{"formula": "rhombohedral Fe2Ir2Pd3", "sg": "R3m, No. 160", "xc": "HSEsol", "theoretical bandgap energy [eV]": 0.00}
{"formula": "tetragonal CoPd4Sn5", "sg": "P4/mmm, No. 123", "xc": "hybrid DFT (HSE06)", "theoretical bandgap energy [eV]": 0.00}
{"formula": "tetragonal Ag5Li3", "sg": "P4/mmm, No. 123", "case": "-0.5% biaxial strain in the (110) plane", "xc": "hybrid DFT (HSE06)", "theoretical bandgap energy [eV]": 0.00}
{"formula": "monoclinic Mo3TaS7Te", "sg": "Pm, No. 6", "xc": "r2SCAN+D3(BJ)", "theoretical bandgap energy [eV]": 0.00}
{"formula": "rhombohedral Al7PAs2Sb4", "sg": "R3m, No. 160", "case": "at 4 GPa", "xc": "GW (G0W0 from PBEsol)", "theoretical bandgap energy [eV]": 1.14}
{"formula": "rhombohedral NbSSe", "sg": "R3m, No. 160", "xc": "GFN1-xTB (tight binding)", "remark": "doubtful: it relaxed to a cell whose proportions differ from the given one's by over 8%", "theoretical bandgap energy [eV]": 0.00}
{"formula": "CaNbS3", "sg": "Pm-3m", "xc": "hybrid DFT (HSE06)", "theoretical bandgap energy [eV]": 0.00}
{"formula": "rhombohedral SnZnHf2O6", "sg": "R3, No. 146", "xc": "r2SCAN+rVV10", "remark": "doubtful: two programs disagree under rev-vdW-DF2", "theoretical bandgap energy [eV]": 3.10}
{"formula": "tetragonal Hf2Ge", "sg": "I4/mcm, No. 140", "case": "+1.5% uniaxial strain along [110]", "xc": "DFT-PBEsol", "theoretical bandgap energy [eV]": 0.00, "measured": "unstrained Hf2Ge (I4/mcm): band gap 0 eV (metallic, no gap)"}
{"formula": "tetragonal HfFePd6", "sg": "P4/mmm, No. 123", "case": "-1.6% biaxial strain in the (001) plane", "xc": "hybrid DFT (HSE06)", "theoretical bandgap energy [eV]": 0.00}
{"formula": "rhombohedral Hf2Ti2NbN5", "sg": "R-3m, No. 166", "case": "+2.4% biaxial strain in the (0001) plane", "xc": "HISS", "theoretical bandgap energy [eV]": 0.00}
{"formula": "cubic Hf4Zr4Mo3WIr4", "sg": "P-43m, No. 215", "case": "+1.5% biaxial strain in the (001) plane", "xc": "hybrid DFT (HSE06)", "theoretical bandgap energy [eV]": 0.00}
{"formula": "hexagonal ZrSi2", "sg": "P6222, No. 180", "xc": "rev-vdW-DF2", "theoretical bandgap energy [eV]": 0.00, "measured": "ZrSi2 (phase not stated): band gap 0 eV (metallic, no gap)"}
{"formula": "KLiSn4Br10", "sg": "I422", "case": "on the lattice of KLiSn4I10", "xc": "HSE06@PBE", "theoretical bandgap energy [eV]": 3.29}
{"formula": "trigonal TiSn2SSe5", "sg": "P3m1, No. 156", "case": "on the lattice of HfSn2SSe5", "xc": "evGW0@r2SCAN", "theoretical bandgap energy [eV]": 1.15}
{"formula": "wolframite-type MgWO4", "case": "+1% biaxial strain in the (001) plane, other dimensions held", "xc": "GW (G0W0 from r2SCAN)", "theoretical bandgap energy [eV]": 5.34, "measured": "unstrained MgWO4 (wolframite, P2/c): band gap 4.06 eV (direct, optical absorption)"}
{"formula": "hexagonal MgCdCu3Sn", "sg": "P63mc, No. 186", "case": "on the lattice of MgCdCu3Ga", "xc": "DFT-PBEsol", "theoretical bandgap energy [eV]": 0.00}
{"formula": "hexagonal perovskite BaNiO3", "case": "-2% biaxial strain in the (0001) plane", "xc": "M06-SX", "theoretical bandgap energy [eV]": 3.65}
{"formula": "monoclinic C21H12OTe2", "sg": "P2/c, No. 13", "xc": "DSH", "remark": "doubtful: the cells may differ in a second way, such as a distortion that only some of them made, so their differences needn't come from the stated change", "theoretical bandgap energy [eV]": 1.84}
{"formula": "TaV5Rh2", "sg": "P-4m2", "case": "+2% biaxial strain in the (001) plane", "xc": "hybrid DFT (HSE06)", "theoretical bandgap energy [eV]": 0.00}
{"formula": "C22H18B2", "sg": "P21/c", "case": "at 2 GPa", "xc": "HSE06+D3", "theoretical bandgap energy [eV]": 2.73}
{"formula": "tetragonal Pd2Al", "sg": "I4/mcm, No. 140", "xc": "hybrid DFT (HSE06)", "theoretical bandgap energy [eV]": 0.00}
{"formula": "ZnAl2O4 spinel", "case": "+4.5% shear strain between [001] and [110]", "xc": "QSGW", "theoretical bandgap energy [eV]": 7.76}
{"formula": "hexagonal ScNi3B2", "sg": "P6/mmm, No. 191", "xc": "vdW-DF2", "theoretical bandgap energy [eV]": 0.00}
{"formula": "trigonal SrPb2Te3", "sg": "P-3m1, No. 164", "xc": "hybrid DFT (HSE06)", "theoretical bandgap energy [eV]": 1.73}
{"formula": "tetragonal FeP", "sg": "I4/mmm, No. 139", "xc": "DFT (r2SCAN)", "theoretical bandgap energy [eV]": 0.00}
{"formula": "monoclinic Mn3Pd7", "sg": "C2/m, No. 12", "case": "spins ferromagnetic", "xc": "vdW-DF-cx", "theoretical bandgap energy [eV]": 0.00}
{"formula": "TaZn3", "sg": "I4/mmm", "xc": "HSEsol", "theoretical bandgap energy [eV]": 0.00}
{"formula": "Pb4MgS3Se2", "sg": "I4mm", "case": "+3% shear strain between [100] and [001]", "xc": "hybrid DFT (HSE06)", "remark": "doubtful: the cells may differ in a second way, such as a distortion that only some of them made, so their differences needn't come from the stated change", "theoretical bandgap energy [eV]": 1.11}
{"formula": "orthorhombic NiSi", "sg": "Pmmn, No. 59", "case": "+3.38% shear strain between [001] and [010]", "xc": "PBEsol+DMFT", "theoretical bandgap energy [eV]": 0.00, "measured": "unstrained NiSi (Pnma): band gap 0 eV (metallic, no gap)"}
{"formula": "tetragonal HfO2", "case": "+4.5% shear strain between [001] and [110]", "xc": "hybrid DFT (HSE06)", "theoretical bandgap energy [eV]": 6.42, "measured": "unstrained HfO2 (amorphous): band gap 5.7 eV (electron energy loss spectroscopy)"}
{"formula": "tetragonal CaC4O4", "sg": "I41/amd, No. 141", "case": "+1.6% uniaxial strain along [100]", "xc": "hybrid DFT (HSE06)", "theoretical bandgap energy [eV]": 5.53}